## Ni2AgSb in P4/mmm
hybrid DFT (HSE06) results
Debye temperature derived from elastic moduli: 270.4 K

## SiP2O7 (silicon pyrophosphate) in P63/m
MACE-MPA-0 (machine-learned potential) results
average volume per atom: 12.0 A^3/atom
experiment: SiP2O7 (P21/c): volume 10.88 Å³/atom (diffraction)

## C6H16O14 in P-1, biaxial ε∥ = -0.5%, (001) plane
HISS results
CBM effective mass: 0.68 m0

## SiN2 in Pa-3, -2.4% uniaxial strain along [001]
hybrid DFT (HSE06) results
remark: doubtful
hole effective mass (harmonic mean over directions): 0.685 m0

## Sr2SeI2 in P-3m1
rev-vdW-DF2 results
lowest optical phonon frequency at Γ (imaginary shown as negative): 45.60 cm⁻¹
strong-absorption onset (α = 10 μm⁻¹): 3.468 eV
optical reflectivity at a wavelength of 589 nm: 15.50 %
refractive index at 589 nm: 2.299
optical constant k at λ = 589 nm: 0.000
refractive index at 193 nm: 2.086

## BaCoSn3 in I4mm
SevenNet-l3i5 (machine-learned potential) results
average volume per atom: 26.2 A^3/atom

## KCoBr3 in P63/mmc, ferromagnetic
DFT (r2SCAN) results
heat of formation: -1.28 eV atom⁻¹

## ordered HgSnAs0.5Sb1.5 in C2
PET-OMAD-S (machine-learned potential) results
bulk modulus K: 45 GPa